Calculated properties

Q: What does revPBE+D3 give for Mo2S3 (P21/m)?
A: The V/N is 16 Å3/atom.
As measured, it has a volume of 16.48 Å³/atom (diffraction).

Q: What does HSE06+D3 give for SrB₄O₇ (Pmn2₁, no. 31)?
A: The ΔEf is -2.8 eV/atom.
Experiment gives it a formation enthalpy of -3332.6 kJ/mol (orthorhombic, 298 K).

Task: estimate the B3LYP result for tetragonal BaO₂.
Answer: calculated minimum direct band gap 4.27 eV

Task: estimate the PBE+D3 result for tetragonal WSrO₄ (remark: without LO-TO splitting).
Answer: highest Γ-point phonon frequency 906 cm-1
Experimentally, it has a highest zone-centre phonon of 921 cm⁻¹ (room-temperature Raman scattering).

Task: estimate the rev-vdW-DF2 result for AuAgTe₄ (P2/c, no. 13).
Answer: ΔEf -0.1 eV/atom

Q: What does optB88-vdW give for Pd₂Si (P6̄2m, no. 189)?
A: The V/N is 15 Å3/atom.
In the lab, it shows a volume of 13.94 Å³/atom (diffraction).

Task: estimate the BLYP result for SnIrZr (P6̄2c, no. 190).
Answer: unit-cell parameter a 7.479 Å and lattice parameter c 7.581 Å
Measurements on it find a = 7.321, c = 7.322 Å (single crystal, single-crystal X-ray diffraction).

Task: estimate the BLYP, Reuss's bound, as under hydrostatic pressure result for MnWO4 (P2/c).
Answer: B0 105 GPa
Experiment gives it a bulk modulus of 131 GPa (single crystal, high-pressure single-crystal diffraction of Macavei and Schulz).

Task: estimate the r2SCAN0 result for ICl (P2₁/c, no. 14).
Answer: calculated minimum direct band gap 3.94 eV

Task: estimate the PBE+U result for FeBaF₄ (Cmc2₁, no. 36).
Answer: Fe spin moment 3.40 μB
As measured, it has an ordered moment of 4.1 μB (for Fe, 4.2 K).

Q: What does BLYP give for pyrochlore Ti₂Yb₂O₇?
A: The Yb spin moment is 0.77 μB.
Experimentally, Ti2Yb2O7 (Fd-3m) has an ordered moment of 0.95 μB (for Yb, at 0.06 K, by neutron diffraction, on a powder).

Task: estimate the vdW-DF3-opt2 result for CuSe3Br (Pmna).
Answer: elastic stiffness constant C33 64.9 GPa, elastic stiffness constant C44 15.5 GPa and elastic stiffness constant C66 10.9 GPa

Q: What does PBE give for InSb₂Se₄Br (C2/m, no. 12)?
A: The unit-cell parameter a is 21.594 Å, the lattice parameter b is 4.062 Å, the lattice parameter c is 12.548 Å and the beta is 120.48 °.
Measurements on it find a = 20.772, b = 4.002, c = 11.939 Å (293 K, X-ray diffraction, on the paper's own axes).

Task: estimate the vdW-DF2 result for LuCd₄O₁₀B₃ (Cm, no. 8).
Answer: ΔEf -2.2 eV/atom

Task: estimate the LDA result for EuKSiS₄ (P2₁, no. 4) (remark: in its own antiferromagnetic order).
Answer: net magnetization 0.0 Bohr magnetons per atom

Q: What does rev-vdW-DF2 give for PbVO3Cl (Pnma)?
A: The calculated minimum direct band gap is 2.16 eV.
When PbVO3Cl (Pnma) is measured, the band gap is 2.25 eV (powder, diffuse reflectance).

Q: What does HSEsol give for Os₂RbO₆ β-pyrochlore?
A: The net magnetization is 0.1 Bohr magnetons per atom.

Q: What does r2SCANh give for MnYO₃ (P6₃cm, no. 185)?
A: The ΔEf is -3.1 eV/atom.

Q: What does HSE06+D3 give for Al₂CuO₄ (Fd3̄m, no. 227)?
A: The V/N is 9 Å3/atom.
In the lab, it shows a volume of 9.40 Å³/atom (diffraction).

Task: estimate the HSEsol result for InTi₂C MAX phase.
Answer: elastic stiffness constant C33 293 GPa, elastic stiffness constant C44 104 GPa and elastic stiffness constant C66 131 GPa

Q: What does MS2 give for AlB2-type CrB₂?
A: The V/N is 8 Å3/atom.
Measurements on it find a volume of 7.82 Å³/atom (diffraction).

Task: estimate the MS2 result for CaF₂ (Fm3̄m, no. 225).
Answer: ΔEf -3.9 eV/atom
As measured, it has a formation enthalpy of -290.2 kcal/mol (291 K, precipitated).

Q: What does rVV10 give for iridarsenite (IrAs₂) (P2₁/c, no. 14)?
A: The unit-cell parameter a is 6.208 Å, the lattice parameter b is 6.218 Å, the lattice parameter c is 6.312 Å and the beta is 112.89 °.
As measured, IrAs2 (P21/c) has a = 6.055, b = 6.072, c = 6.159 Å (powder, on the paper's own axes).

Task: estimate the PBE+D3 result for rocksalt SnTe (Fm3̄m, no. 225).
Answer: ΔEf -0.3 eV/atom
In the lab, it shows a formation enthalpy of -61.2 kJ/mol, or -0.317 eV/atom (NaCl structure (B1), 298 K).

Q: What does HSE06+D3 give for CdTmCsTe₃ (Cmcm, no. 63) (remark: 4f levels left out)?
A: The calculated minimum direct band gap is 2.18 eV.
In experiments on it, the band gap is 2.01 eV (orthorhombic).

Q: What does HSE06+D3 give for Ni₂YB₂C (I4/mmm, no. 139)?
A: The elastic stiffness constant C33 is 272 GPa, the elastic stiffness constant C44 is 71.6 GPa and the elastic stiffness constant C66 is 140 GPa.
Experimentally, it has a C33 of 261 GPa (single crystal, 300 K, resonant ultrasound spectroscopy), a C44 of 64.4 GPa (single crystal, 300 K, resonant ultrasound spectroscopy) and a C66 of 140 GPa (77 K, ultrasonic phase method).

Q: What does r2SCAN+U+rVV10, Reuss's bound, as under hydrostatic pressure give for TiOCl (Pmmn, no. 59)?
A: The B0 is 30 GPa.
Experiment gives it a bulk modulus of 31 GPa (orthorhombic layered oxyhalide, ambient-pressure phase, 300 K, synchrotron x-ray powder diffraction).

Q: What does LC-ωPBE give for In₂BP₃O₁₂ (P6₃/m, no. 176) (with r2SCAN cell and atomic positions)?
A: The calculated minimum direct band gap is 11.95 eV.

Task: estimate the B3LYP result for C15 Pt₂La (Fd3̄m, no. 227).
Answer: net magnetization 0.0 Bohr magnetons per atom

Task: estimate the PBE0 result for cubic MnKCs₂F₆.
Answer: Mn spin moment 3.30 μB

Task: estimate the r2SCAN+rVV10 result for defect chalcopyrite In₂HgTe₄ (I4̄, no. 82).
Answer: ΔEf -0.4 eV/atom

Q: What does r2SCAN+rVV10 give for half-Heusler SnIrMn?
A: The V/N is 19 Å3/atom.
When it is measured, the volume is 19.69 Å³/atom (diffraction).